r²SCAN run on WZ InP, +1.5% uniaxial strain along [1-100], other dimensions held (remark: without LO-TO splitting) finished: highest Γ-point phonon frequency = 327 cm-1 [experiment: unstrained InP (zincblende, F-43m): highest zone-centre phonon 308.2 cm⁻¹ (4.2 K, quoted from earlier work)]
r2SCAN+D3(BJ) run on Sn2PtPdS8 [P-1], +2.4% biaxial strain in the (100) plane (remark: without LO-TO splitting) finished: highest Γ-point phonon frequency = 336 cm-1
GGA-PBEsol run on ordered PbSe0.2Te0.8 [R3m] (remark: without LO-TO splitting) finished: highest Γ-point phonon frequency = 149 cm-1
PET-OMat-S (machine-learned potential) run on GaAl3PBi3 [Cm] (remark: without LO-TO splitting) finished: highest Γ-point phonon frequency = 385 cm-1